Computed values

PbHf(BO3)2 (space group R-3); r²SCAN; theoretical band gap: 4.72 eV
Nb4MoSe10 (space group R3m); r²SCAN; energy of formation: -0.94 eV/atom
BZBP (space group Pmn21); DD-r2SCANH with spin-orbit coupling; excess of the least direct gap over the band gap by DD-r2SCANH: 0.04 eV
Ba2Si5N8 (space group Pmn21), gap: HSE06, wavelength: 589, thickness: 500; an independent-particle absorption spectrum (r2SCAN, shifted to HSE06's gap); theoretical height of the onset of absorption above the band gap: 0.37 eV; refractive index at 589 nm: 2.14; birefringence at 589 nm: 0.017
(11-22)-oriented CaNd5Mg3 surface (space group P63/mcm); r²SCAN; surface energy: 0.84 J/m2
Ba2NiSn6 (space group P-3m1); r²SCAN; shear modulus: 19 GPa; Young's modulus: 47 GPa
CoPd7 (space group I4/mmm); r²SCAN; largest atomic moment: 2.36 μB; magnetisation: 0.44 T; size of the spin polarisation at Fermi level: 51 %; lead of parallel spins over the best other order: 47 meV per magnetic atom
orthorhombic Bi2Se3 (space group Pnma); r2SCAN+D4; volume: 28.8 Å³/atom; vs measured: volume = 28.11 Å³/atom (diffraction)
(111)-oriented Ti2Ni21B6 surface (space group Fm-3m), without spin polarization; r²SCAN; work function: 4.93 eV
(100)-oriented CaPdCu surface (space group Imma); r²SCAN; surface energy: 1.13 J/m2
NbGe38Sb7I8 (space group R3); HSEsol; net moment: 0.00 μB/atom
CaWO4 (space group P2/c); r²SCAN; theoretical band gap: 3.86 eV
GeSiTe3 (space group P21/c), neutral vacancy on the Te sublattice (V_{Te}), Te-rich regime; r²SCAN; defect formation energy: 1.18 eV
NaAuTe (space group Cmcm), without spin polarization; r2SCAN+rVV10; theoretical band gap: 1.68 eV
Ti3GeC (space group Cmcm); r²SCAN; density: 5.47 g/cm³; cohesive energy: 5.97 eV/atom; states at Fermi level: 0.605 per eV per atom
Pb2Ti3O8 (space group C2/m), neutral O vacancy; r2SCAN+rVV10 (remark: unsure); change of the net moment by a vacancy: 0.00 μB
Cu2MnSiTe4 (space group I-42m); r²SCAN; volume: 27.2 Å³/atom
CaBiO3 (space group R3); HSE; theoretical band gap: 2.86 eV
Bi2ZrO5 (space group Pnma), Pb substitutional on Bi (Pb_{Bi}); the study of a defect (r2SCAN, against HSE06's band edges); dopant's formation energy in mid-gap: 0.01 eV
ScHf4N (space group C2/c); r²SCAN; density: 11.03 g/cm³; energy above competing phases: 56 meV/atom; cohesive energy: 6.43 eV/atom; states at Fermi level: 0.74 per eV per atom
LaRhGe3 (space group I4mm); GGA-PBEsol; shear modulus: 51 GPa; Young's modulus: 133 GPa
sulvanite-type copper tantalum telluride; derived from HSE06, and from the study of doping limits (r2SCAN+rVV10, against HSE06's band edges); span between the two doping limits: 1.77 eV
Ca2Ga3Ge (space group Pmm2); r2SCAN+rVV10; energy of formation: -0.61 eV/atom
In2SnTe4 (space group I-4); r2SCAN+rVV10; volume: 35.3 Å³/atom
KInO2 (space group R-3m), gap: HSE06, wavelength: 589, thickness: 500; r2SCAN with independent particles and HSE06's gap, where absorption reaches 1 per μm (remark: by direct transitions alone, 0.39 eV above the indirect gap); photon energy at which absorption reaches 1 per μm: 4.12 eV
HfCrGe2 (space group Pbam); r²SCAN; bulk modulus: 112 GPa
InSbSe (space group Pnma); r2SCAN+rVV10; hole mass in the heaviest direction: 0.83 mₑ; holes' distance to the next band at their edge: 0.30 eV; holes' least distance to the next band, among the states near their edge: 0.06 eV; distance from the holes' edge to the other spin's: 0.00 eV
(0001)-oriented magnesium zirconium trioxide surface (space group R-3), slab: large; the study of adsorption in HSE06+D4 (starting from r2SCAN's structures); adsorption energy of F by HSE06+D4: 1.94 eV
BiScSe3 (space group P21/m); r2SCAN+rVV10; energy of formation: -1.17 eV/atom
(113)-oriented ScPt5Ge surface (space group P4/mmm); r²SCAN; surface energy: 1.81 J/m2
ordered inverse spinel dizinc titanate; derived from HSE06, and from the study of self-trapping (r2SCAN, with the carrier's self-interaction removed), with any spin-orbit correction; theoretical band gap, with any spin-orbit shift, less the depth of the self-trapped hole's level: 2.88 eV
In2TeSe (space group Pm); HSE; theoretical least direct gap: 1.13 eV; theoretical band gap with spin-orbit coupling: 1.05 eV